Simulation summary

NaO3Cl (P2_1/m), (001) surface, thickness t = 6.2 Å by HSE06@PBE -> calculated VBM–CBM gap 6.9 eV
MoSeTe (P-6m2) by rev-vdW-DF2 -> bulk modulus 45 GPa
Hf2ZrC3 (P-3m1) by SevenNet-0 (machine-learned potential) -> average volume per atom 13 Å3/atom
Ca2NCl (R-3m), Si substituting for N, 1 in 7 by r²SCAN -> net spin magnetisation per cell 1 μB, largest atomic spin magnetic moment 0.343 μB
Zn2PBr (R3m), sheet, 2 layers by PBE+D3(BJ) (remark: doubtful) -> electron affinity 4.0 eV
MgRuSn4 (I4/mcm), Fe_Ru, 1 out of 4 by PBEsol -> unit cell dimension a 6.712 Å, c-axis lattice parameter 11.25 Å, average distance from the dopant site to its 10 nearest neighbors 2.795 Å, volumetric strain based on volume per atom -0.618 %
NaFeAs (P4/nmm) by r²SCAN+rVV10 (remark: doubtful) -> density of states N(E) averaged over approximately EF ± 0.2 eV 0.479 states/eV per atom
ordered Al0.2Ga0.8As (I-4), Sn_As (next to 4 Ga), 1 out of 15 by r²SCAN -> calculated largest energy gap near the Fermi level 1.014 eV, calculated electronic gap between occupied and empty levels 0.000 eV; vs experiment: Al0.2Ga0.8As (alloy, F-43m): band gap = 1.76 eV (film, low temperature, -400 mV bias, photocurrent onset)
Cr2GaC MAX phase, (11-20) surface, thickness t = 5.7 Å by PBEsol (remark: doubtful) -> average nearest-neighbor distance 2.054 Å, film thickness (nucleus to nucleus) 4.485 Å, minimum atomic pair distance r_min 1.850 Å
In2Ga2PAs3 (Cm), (010) surface, thickness t = 8.2 Å by PW91 -> calculated minimum direct band gap 1.300 eV
Al3PAs2 (P3m1), (11-20) surface, thickness t = 9.9 Å by r²SCAN -> average nearest-neighbor distance 2.388 Å, film thickness (nucleus to nucleus) 8.462 Å, minimum atomic pair distance r_min 2.310 Å
Sn7S2Se5 (C2/m), (100) surface, thickness t = 8.4 Å by PBEsol -> WF 4.6 eV
GaScAl2O6 (R3) by SCAN (remark: doubtful: it includes the strain energy of another functional's geometry) -> E_mix (ref. GaAl3O6 and GaSc3O6, both R3) 26.54 meV/atom
AgMnPO4 (P-1), Sn substituting for P (site 1 of 2), 1 in 4 by PBE -> energy of substitution 3.5 eV
Au3TaS2Te2 (Cmm2), As substituting for S, under -0.8% of biaxial strain in the (010) plane (on the ordered crystal's own axes), 1 in 8 by LDA -> calculated largest energy gap near the Fermi level 0.578 eV, calculated electronic gap between occupied and empty levels 0.000 eV
Ge2Si5 (Imm2), P_Ge (site 4 of 4), 1 out of 8 by LDA -> calculated electronic gap between occupied and empty levels 0.000 eV
NaLaHf2O6 (I-42m) by MACE-MPA-0+D3(BJ) (machine-learned potential) -> average volume per atom 13 Å3/atom
NbNO (I4_1md) by SevenNet-l3i5 (machine-learned potential) -> average volume per atom 14 Å3/atom; vs experiment: NbNO (P21/c): volume = 10.65 Å³/atom (diffraction)
Na3Li3Cl4Br2 (C2/m) by PET-MAD-S 1.6 (machine-learned potential) (remark: doubtful: the cell and its end members may not have kept one structure) -> E_mix (ref. Li3Cl2Br and Na3Cl2Br, both Immm) 15.93 meV/atom
Nb, (110) film, about 12 Å thick, with V for the outermost Nb by PBEsol -> magnetization M 0.5 Bohr magnetons per atom
BiInSe3, Ga_In in a sheet, -0.8% in-plane biaxial strain, 1 in 7 substituted by HSE06+D3(BJ)-ATM -> calculated largest energy gap near the Fermi level 1.739 eV, calculated electronic gap between occupied and empty levels 1.739 eV
Cu3Au-type HfIr3, Zr_Hf, 1 out of 8 by r²SCAN -> unit cell dimension a 3.945 Å, average distance from the dopant site to its 12 nearest neighbors 2.798 Å, volumetric strain based on volume per atom 0.169 %
zinc-blende AlP (F-43m), S_P, 1 out of 27 by r²SCAN -> unit cell dimension a 5.467 Å, average distance from the dopant site to its 4 nearest neighbors 2.438 Å, volumetric strain based on volume per atom -0.357 %
Pb3CdSn2Te4Se2 (Cmmm) by LDA (remark: doubtful: it includes the strain energy of another functional's geometry) -> E_mix (ref. Pb3CdSn2Te6 and Pb3CdSn2Se6, both Cmmm) 31.92 meV/atom
fcc Cu by rev-vdW-DF2 -> density of states N(E) averaged over approximately EF ± 0.2 eV 0.290 states/eV per atom, avg. Fermi velocity vF 11.19 10⁵ m/s
epsilon-Ag3Sn (Pmmn), (100) surface, 9.8 Å film by PBE -> γ_surf 0.6 J m-2
In5AlN6 (P3m1), neutral V_In (site 1 of 5), 36-atom supercell by PBE -> calculated electronic gap between occupied and empty levels 0.000 eV
GaB5As6 (Cm) by MACE-MPA-0 (machine-learned potential) -> average volume per atom 15 Å3/atom
HfZr2CN2 (P-3m1), (10-10) surface, thickness t = 11.2 Å by PBEsol -> WF 3.6 eV
Ti3GeO8 (Immm) by LAK (remark: doubtful: it includes the strain energy of another functional's geometry) -> E_mix (ref. GeO2 and TiO2, both P42/mnm) 20.31 meV/atom
Ba2AlTaO6 (Fm-3m), neutral V_Ta, 40-atom supercell by PBE -> net spin magnetisation per cell 5 μB, largest atomic spin magnetic moment 0.418 μB
B2NP (Cm) by PBEsol -> average volume per atom 9 Å3/atom